Simulation summary

MnRuAs (manganese ruthenium arsenide) (P6̄2m), at 1.5 GPa | LDA | net moment: 1.24 μB per atom [lab value: MnRuAs (P-62m) at ambient pressure: saturation moment per atom = 1.32 μB (powder, saturation magnetization)]